DFT results

At the PBE level, body-centered cubic molybdenum (at 5 GPa) shows a length of lattice vector a of 3.140 Å, a density of 10.30 g/cc, a mean distance to the closest neighbouring atom of 2.719 Å, a shortest center-to-vertex distance in the Mo coordination polyhedron of 2.719 Å, a maximum first-shell bond length around molybdenum of 2.719 Å and a volumetric strain of -1.845 %. Experiment gives Mo (Im-3m) at ambient pressure a = 3.15 Å and a density of 10.1 g/cm³ (298 K, rounded value).
According to LDA, cubic STO [Pm3̄m] (remark: without LO-TO splitting) has a highest optical phonon frequency at Γ of 556 cm-1. Measurements on SrTiO3 (Pm-3m) find a highest zone-centre phonon of 544 cm⁻¹ (cubic perovskite, single crystal, 300 K, infrared ellipsometry).
According to HSE06, alpha-germanium selenide (+1.5% uniaxial strain along [001]) has a computed energy band gap of 1.4 eV. In experiments on unstrained GeSe (Pnma), the band gap is 1.0 eV (single crystal, optical absorption).
At the vdW-DF-cx level, CrPC [R3̄m] shows a cell volume per atom of 11 A^3/atom.
According to LDA, AlGaLa₂O₆ [C2/m] (+0.5% biaxial strain in the (001) plane) (remark: doubtful) has a m_h* (harmonic average over directions) of 1.488 m_e.
According to LDA, PtSnSe₄ [P3̄m1] (-1.5% biaxial strain in the (0001) plane) has a near-Fermi-level density of states (DOS, window half-width ≈ 0.2 eV) of 0.150 states/eV per atom.
According to PBEsol, Zn₃Li₂Te₄ [P4̄3m] (-0.8% biaxial strain in the (111) plane) has a cell volume per atom of 26 A^3/atom.
According to PBE, Fe₃CrCo₂O₈ [R3̄m] (+1.5% biaxial strain in the (0001) plane) has a magnetization M of 0.7 Bohr magnetons per atom. In experiments on unstrained CoFe1.5Cr0.5O4 (alloy, Fd-3m), the saturation moment per atom is 0.416 μB (5 K, SQUID hysteresis loop to 5 T).